Calculated properties

1. chalcopyrite AgGaSe2: GGA-PBE average volume per atom 25.8 Å^3/atom [measured: volume 24.26 Å³/atom (diffraction)]
2. Ag3Cu3In2 in Pmm2: GGA-PBEsol average volume per atom 16.5 Å^3/atom
3. ZnCd3Se4 in I-42m, no. 121: PBE+D3(BJ) average volume per atom 23.4 Å^3/atom
4. MgHg2Te3 in I-4m2, no. 119: r²SCAN average volume per atom 34.9 Å^3/atom
5. MnFeNi in I4mm, no. 107: GGA-PBE (remark: not the ground state) average volume per atom 11.1 Å^3/atom
6. InGaAu2S6 in P1, no. 1: GGA-PBE average volume per atom 23.6 Å^3/atom
7. LiAuSn in P63/mmc, no. 194: SevenNet-l3i5 (machine-learned potential) average volume per atom 20.0 Å^3/atom [measured: volume 19.01 Å³/atom (diffraction)]
8. InGaAl2O6 in R3: RPBE+D3 average volume per atom 10.6 Å^3/atom
9. CsKBr2 in R-3m, no. 166: PET-MAD-S 1.6+D3(BJ) (machine-learned potential) average volume per atom 40.8 Å^3/atom
10. InGaSc2O6 in Cm, no. 8: MACE-MPA-0 (machine-learned potential) average volume per atom 12.5 Å^3/atom
11. Ta2O5 in Cmmm: MACE-MPA-0+D3(BJ) (machine-learned potential) average volume per atom 14.1 Å^3/atom [measured: Ta2O5 (Pmmm): volume 12.73 Å³/atom (diffraction)]
12. beta-Pt2Si: GGA-PBE average volume per atom 14.9 Å^3/atom [measured: Pt2Si (I4/mmm): volume 15.49 Å³/atom (diffraction)]
13. LiY3S3TeSe in P-6, no. 174: GGA-PBEsol average volume per atom 35.5 Å^3/atom
14. ZnCdP2O6 in R3: PBE+D3 average volume per atom 14.3 Å^3/atom
15. BaSrZrTiO6 in Pmmm, no. 47: rigid-ion Morse (force field) average volume per atom 13.5 Å^3/atom
16. wurtzite CdTe: Stillinger-Weber (force field) average volume per atom 34.4 Å^3/atom [measured: CdTe (F-43m): volume 34.01 Å³/atom (diffraction)]
17. Cs in Im-3m: GGA-PBEsol average volume per atom 108.2 Å^3/atom [measured: volume 111.66 Å³/atom (78 K, diffraction)]
18. HgSnN2 in P3m1: GGA-PBEsol average volume per atom 16.1 Å^3/atom
19. TiTaGe2Si2 in F222, no. 22: GGA-PBEsol average volume per atom 14.9 Å^3/atom
20. SnPbSe2 in P4/mmm: MACE-MPA-0 (machine-learned potential) average volume per atom 29.0 Å^3/atom
21. Hg2SSe in P3m1: PET-OMat-S (machine-learned potential) average volume per atom 28.9 Å^3/atom
22. HfZr2TiO8 in C222, no. 21: GGA-PBE average volume per atom 13.7 Å^3/atom
23. W2Ag in Fmmm: EAM (force field) average volume per atom 16.8 Å^3/atom
24. BaZnF4 in Cmc21, no. 36: PET-MAD-S 1.6 (machine-learned potential) average volume per atom 14.8 Å^3/atom [measured: volume 14.79 Å³/atom (10 K, diffraction)]